- Lu2S3 (P21/m): DD-RSH-CAM calculated band gap Eg 3.50 eV [experiment: Lu2S3 (R-3c): band gap 3.2 eV]
- InGa3Te3S (P3m1): MACE-MPA-0+D3(BJ) (machine-learned potential) cell volume per atom 28.9 A^3/atom
- Al1 As3 Ga3 P1 (Amm2, #38), +0.75% biaxial strain in the (001) plane: PBEsol lowest Γ-point phonon frequency excluding acoustic modes (imaginary reported as negative) 60.27 cm-1
- Hf1 Pt1 S6 Zr1 (P3m1, #156): HSE06+D3(BJ) lowest Γ-point phonon frequency excluding acoustic modes (imaginary reported as negative) 29.34 cm-1
- Ge1 N8 Sn3 Zn4 (P1, #1), at 10 GPa: HSE06 longest center-to-vertex distance in the Ge coordination polyhedron 1.856 Å, ΔV/V0 -5.431 %
- Hf1 Mg1 O6 Sc1 Y1 (R3, #146), -3.6% biaxial strain in the (0001) plane, other dimensions held: HSE06 calculated band gap Eg 6.42 eV
- trilithium tantalate (I-42m, #121), on the lattice of Li3VO4: HSE06 (remark: without LO-TO splitting) ω_max(Γ) 871 cm-1
- Ta4NbMo2 (Cmmm): HSE12 calculated band gap Eg 0.00 eV
- Ba1 F1 In1 Si1 (P4/nmm, #129): r²SCAN+D3(BJ)-ATM+SOC cell volume per atom 23.6 A^3/atom
- Ca1 La1 Rh2 (P4/mmm, #123): r2SCAN (remark: doubtful) N(E) within ~0.2 eV of EF 0.506 states/eV per atom, ⟨vF⟩ 4.643 10⁵ m/s
- Mo1 Ni2 (P6/mmm, #191): LDA ΔEf -0.10 eV per atom
- LaAg2InO4 (P-3m1): PBEsol calculated smallest valence-to-conduction band gap at the same k-point 1.138 eV